PET-OMat-S (machine-learned potential) gives monoclinic In3N6Sc2Y in Cm a Voigt–Reuss–Hill shear modulus of 94.83 GPa, an E_Hill of 238.5 GPa, a VRH Poisson's ratio of 0.258, a polycrystalline longitudinal sound velocity of 6.652 km s⁻¹, a shear sound speed (polycrystalline) of 3.801 km s⁻¹ and a Debye temperature ΘD from the average sound velocity of 537.5 K. PET-OMat-S (machine-learned potential) predicts that tetragonal CGe2Pb2Sn in I-4m2 has a Voigt–Reuss–Hill shear modulus of 23.44 GPa, an E_Hill of 60.73 GPa, a second-order elastic constant C11 of 80.67 GPa, a second-order elastic constant C12 of 30.16 GPa, a second-order elastic constant C13 of 39.17 GPa and a second-order elastic constant C33 of 66.78 GPa. PET-OMat-S (machine-learned potential) gives MgTe in F-43m a Voigt–Reuss–Hill shear modulus of 8.59 GPa, an E_Hill of 23.51 GPa, a second-order elastic constant C11 of 36.08 GPa, a second-order elastic constant C12 of 26.84 GPa, a second-order elastic constant C44 of 12.99 GPa and a VRH Poisson's ratio of 0.369. PET-OMAD-S+D3(BJ) (machine-learned potential) gives trigonal GeSSe in P3m1 a Voigt–Reuss–Hill shear modulus of 24.79 GPa, an E_Hill of 63.38 GPa, a second-order elastic constant C11 of 139.5 GPa, a second-order elastic constant C12 of 52.23 GPa, a second-order elastic constant C13 of 22.73 GPa and a second-order elastic constant C33 of 41.99 GPa. SevenNet-0 (machine-learned potential) gives orthorhombic ordered InP0.75Sb0.25 in Amm2 a Voigt–Reuss–Hill shear modulus of 17.40 GPa, an E_Hill of 46.18 GPa, a VRH Poisson's ratio of 0.327, a HV (empirical estimate) of 2.627 GPa, a polycrystalline longitudinal sound velocity of 3.738 km s⁻¹ and a shear sound speed (polycrystalline) of 1.894 km s⁻¹. PET-OMat-S (machine-learned potential) predicts that hexagonal ordered Ta0.5Nb0.5C in P-6m2 has a Voigt–Reuss–Hill shear modulus of 56.30 GPa and an E_Hill of 156.1 GPa. MACE-MPA-0 (machine-learned potential) predicts that rhombohedral ordered Sn0.5Ge0.5S in R-3m has a Voigt–Reuss–Hill shear modulus of 25.83 GPa, an E_Hill of 68.44 GPa, a second-order elastic constant C11 of 95.48 GPa, a second-order elastic constant C12 of 39.58 GPa, a second-order elastic constant C13 of 56.58 GPa and a second-order elastic constant C33 of 91.29 GPa. SevenNet-0 (machine-learned potential) gives rhombohedral B6Ba2O12Zn in R-3 a Voigt–Reuss–Hill shear modulus of 24.18 GPa, an E_Hill of 63.60 GPa, a second-order elastic constant C11 of 144.7 GPa, a second-order elastic constant C12 of 48.61 GPa, a second-order elastic constant C13 of 28.04 GPa and a second-order elastic constant C33 of 64.85 GPa. rigid-ion Morse (force field) predicts that rhombohedral CuFeO6Sn2 in R3 has a Voigt–Reuss–Hill shear modulus of 77.49 GPa, an E_Hill of 196.7 GPa, a second-order elastic constant C11 of 288.9 GPa, a second-order elastic constant C12 of 100.6 GPa, a second-order elastic constant C13 of 71.31 GPa and a second-order elastic constant C33 of 227.3 GPa. SevenNet-l3i5 (machine-learned potential) predicts that trigonal GeMgN2 in P3m1 (on the lattice of MgSiN2) has a Voigt–Reuss–Hill shear modulus of 58.47 GPa, an E_Hill of 159.2 GPa, a second-order elastic constant C11 of 294.4 GPa, a second-order elastic constant C12 of 171.3 GPa, a second-order elastic constant C13 of 115.2 GPa and a second-order elastic constant C33 of 332.5 GPa. MACE-MPA-0 (machine-learned potential) predicts that NaCl-type NPa has a Voigt–Reuss–Hill shear modulus of 82.61 GPa, an E_Hill of 219.8 GPa, a second-order elastic constant C11 of 374.9 GPa, a second-order elastic constant C12 of 136.1 GPa, a second-order elastic constant C44 of 64.33 GPa and a VRH Poisson's ratio of 0.330. DFT-PBE predicts that antifluorite Mg2Si has a Voigt–Reuss–Hill shear modulus of 46.77 GPa, an E_Hill of 109.2 GPa, a second-order elastic constant C11 of 119.0 GPa, a second-order elastic constant C12 of 22.63 GPa and a second-order elastic constant C44 of 45.84 GPa. In experiments on it, the shear modulus is 47.6 GPa (single crystal, isotropic average of measured single-crystal elastic constants), the Young's modulus is 120 GPa (antifluorite), the C11 is 121 GPa (300 K), the C12 is 22 GPa and the C44 is 46.4 GPa (sound velocities). PET-MAD-S 1.6 (machine-learned potential) gives trigonal ordered Sn0.5Si0.5C in P3m1 a Voigt–Reuss–Hill shear modulus of 121.6 GPa, an E_Hill of 295.8 GPa, a second-order elastic constant C11 of 344.5 GPa, a second-order elastic constant C12 of 100.0 GPa, a second-order elastic constant C13 of 62.35 GPa and a second-order elastic constant C33 of 427.8 GPa. DFT-PBE gives tetragonal ordered Sc0.5Al0.5N in P4/mmm (at 6 GPa) a Voigt–Reuss–Hill shear modulus of 180.1 GPa, an E_Hill of 431.3 GPa, a second-order elastic constant C11 of 499.2 GPa, a second-order elastic constant C12 of 76.42 GPa and a second-order elastic constant C13 of 141.3 GPa. MACE-MPA-0 (machine-learned potential) gives hexagonal AgIn2Ni3 in P-6m2 a Voigt–Reuss–Hill shear modulus of 40.82 GPa, an E_Hill of 106.5 GPa, a second-order elastic constant C11 of 166.4 GPa, a second-order elastic constant C12 of 79.09 GPa, a second-order elastic constant C13 of 42.29 GPa and a second-order elastic constant C33 of 163.5 GPa. PET-OMAD-S+D3(BJ) (machine-learned potential) gives tetragonal Al2GaN4Y in P-42m a Voigt–Reuss–Hill shear modulus of 44.47 GPa, an E_Hill of 122.7 GPa, a second-order elastic constant C11 of 209.6 GPa, a second-order elastic constant C12 of 149.0 GPa, a second-order elastic constant C13 of 147.0 GPa and a second-order elastic constant C33 of 219.8 GPa. PET-MAD-S 1.6 (machine-learned potential) predicts that rhombohedral Ge2PbSi in R3m has a Voigt–Reuss–Hill shear modulus of 28.07 GPa, an E_Hill of 72.06 GPa, a second-order elastic constant C11 of 92.91 GPa, a second-order elastic constant C12 of 35.80 GPa, a second-order elastic constant C13 of 33.20 GPa and a second-order elastic constant C33 of 109.9 GPa. DFT-PBEsol predicts that tetragonal LiNSr in P42/mmc has a Voigt–Reuss–Hill shear modulus of 30.57 GPa, an E_Hill of 78.23 GPa, a second-order elastic constant C11 of 116.6 GPa, a second-order elastic constant C12 of 25.45 GPa and a second-order elastic constant C13 of 33.35 GPa. PET-OMat-S (machine-learned potential) gives rhombohedral Co3SSeSi2 in R3m a Voigt–Reuss–Hill shear modulus of 79.45 GPa, an E_Hill of 199.6 GPa, a second-order elastic constant C11 of 224.6 GPa, a second-order elastic constant C12 of 77.43 GPa, a second-order elastic constant C13 of 87.07 GPa and a second-order elastic constant C33 of 285.8 GPa. DFT-PBE predicts that hexagonal ClH2Lu in P6/mmm has a Voigt–Reuss–Hill shear modulus of 29.22 GPa, an E_Hill of 75.65 GPa, a second-order elastic constant C11 of 125.0 GPa, a second-order elastic constant C12 of 34.71 GPa, a second-order elastic constant C13 of 0.61 GPa and a second-order elastic constant C33 of 241.3 GPa. SevenNet-0 (machine-learned potential) gives InGa3As3Sb in Amm2 a Voigt–Reuss–Hill shear modulus of 20.07 GPa, an E_Hill of 52.81 GPa, a VRH Poisson's ratio of 0.316, a HV (empirical estimate) of 3.031 GPa, a polycrystalline longitudinal sound velocity of 3.783 km s⁻¹ and a shear sound speed (polycrystalline) of 1.963 km s⁻¹. PET-OMat-S (machine-learned potential) gives Li3CaMnP3 in R-3 a Voigt–Reuss–Hill shear modulus of 26.83 GPa, an E_Hill of 67.25 GPa, a second-order elastic constant C11 of 76.06 GPa, a second-order elastic constant C12 of 31.55 GPa, a second-order elastic constant C13 of 27.19 GPa and a second-order elastic constant C33 of 84.67 GPa. DFT-PBEsol predicts that SrI2 in Fm-3m has a Voigt–Reuss–Hill shear modulus of 8.13 GPa, an E_Hill of 22.00 GPa, a second-order elastic constant C11 of 53.14 GPa, a second-order elastic constant C12 of 10.78 GPa and a second-order elastic constant C44 of 3.73 GPa. MACE-MPA-0 (machine-learned potential) gives trigonal N2VW in P3m1 a Voigt–Reuss–Hill shear modulus of 20.06 GPa, an E_Hill of 58.38 GPa, a second-order elastic constant C11 of 276.1 GPa, a second-order elastic constant C12 of 210.4 GPa, a second-order elastic constant C13 of 197.6 GPa and a second-order elastic constant C33 of 228.2 GPa. MACE-MPA-0 (machine-learned potential) gives cubic AlN4Nb3 in Pm-3m a Voigt–Reuss–Hill shear modulus of 49.63 GPa, an E_Hill of 141.5 GPa, a second-order elastic constant C11 of 547.5 GPa, a second-order elastic constant C12 of 198.9 GPa, a second-order elastic constant C44 of 13.52 GPa and a VRH Poisson's ratio of 0.425. PET-OMat-S (machine-learned potential) gives TiRuNiAl in P4mm a Voigt–Reuss–Hill shear modulus of 87.59 GPa, an E_Hill of 225.6 GPa, a second-order elastic constant C11 of 287.6 GPa, a second-order elastic constant C12 of 127.4 GPa, a second-order elastic constant C13 of 114.1 GPa and a second-order elastic constant C33 of 310.8 GPa. DFT (r2SCAN) predicts that AsGa has a Voigt–Reuss–Hill shear modulus of 47.68 GPa, an E_Hill of 117.3 GPa, a second-order elastic constant C11 of 117.0 GPa, a second-order elastic constant C12 of 49.91 GPa and a second-order elastic constant C44 of 60.33 GPa. Measurements on AsGa (F-43m) find a shear modulus of 47 GPa (polycrystal, 298 K), a Young's modulus of 117 GPa, a C11 of 118 GPa (cubic, single crystal, 298 K), a C12 of 53.8 GPa (zincblende, 300 K, recommended value) and a C44 of 59.5 GPa (298 K). SCC-DFTB (tight binding) predicts that diamond cubic Si in Fd-3m has a Voigt–Reuss–Hill shear modulus of 61.96 GPa, an E_Hill of 153.4 GPa, a second-order elastic constant C11 of 158.4 GPa, a second-order elastic constant C12 of 67.38 GPa and a second-order elastic constant C44 of 76.15 GPa. As measured, Si (Fd-3m) has a shear modulus of 64.1 GPa, a Young's modulus of 163 GPa, a C11 of 166 GPa (cubic, single crystal, 298 K), a C12 of 64 GPa (single crystal, 300 K) and a C44 of 79.51 GPa (single crystal, 298 K, pure, ultrasonic). DFT-PBEsol gives orthorhombic As4Cd2GaTa in Pmm2 (remark: doubtful) a Voigt–Reuss–Hill shear modulus of 14.46 GPa, an E_Hill of 40.22 GPa, a VRH Poisson's ratio of 0.391, a polycrystalline longitudinal sound velocity of 3.579 km s⁻¹, a shear sound speed (polycrystalline) of 1.515 km s⁻¹ and a Debye temperature ΘD from the average sound velocity of 173.1 K. PBE+D3(BJ) predicts that CdI2-type HfSe2 has a Voigt–Reuss–Hill shear modulus of 27.12 GPa, an E_Hill of 65.26 GPa, a second-order elastic constant C11 of 120.7 GPa, a second-order elastic constant C12 of 23.39 GPa and a second-order elastic constant C13 of 8.84 GPa. GFN1-xTB (tight binding) predicts that trigonal Al3As2P in P3m1 (on the lattice of Ga3PAs2) has a Voigt–Reuss–Hill shear modulus of 26.05 GPa, an E_Hill of 64.76 GPa, a second-order elastic constant C11 of 82.01 GPa, a second-order elastic constant C12 of 27.97 GPa, a second-order elastic constant C13 of 19.08 GPa and a second-order elastic constant C33 of 82.15 GPa. DFT (r2SCAN) gives laurite (RuS2) a Voigt–Reuss–Hill shear modulus of 132.1 GPa, an E_Hill of 319.6 GPa, a second-order elastic constant C11 of 430.7 GPa, a second-order elastic constant C12 of 59.59 GPa and a second-order elastic constant C44 of 105.0 GPa.